Simulation summary

[r2SCAN+U] Sr3Fe2O4F4 (space group Imm2): largest local moment = 3.86 μ_B, magnetization = 0.00 T, energy advantage of parallel spin alignment over the best alternative arrangement = -253 meV per magnetic atom
[r2SCAN+U+rVV10] Mn2O3 (space group C2/c): largest local moment = 3.28 μ_B, magnetization = 0.00 T, energy advantage of parallel spin alignment over the best alternative arrangement = -17 meV per magnetic atom; vs expt.: Mn2O3 (Pbca): ordered moment = 3.1 μB (for Mn, 2 K, neutron powder diffraction)
[GGA-PBE] GdPt4Si2 (space group Cmmm): largest local moment = 6.97 μ_B, magnetization = 0.00 T, abs(P(EF)) = 0.0 %, energy advantage of parallel spin alignment over the best alternative arrangement = -1 meV per magnetic atom
[r²SCAN] RbCu2O2F (space group I41md): largest local moment = 0.59 μ_B, magnetization = 0.00 T, energy advantage of parallel spin alignment over the best alternative arrangement = -41 meV per magnetic atom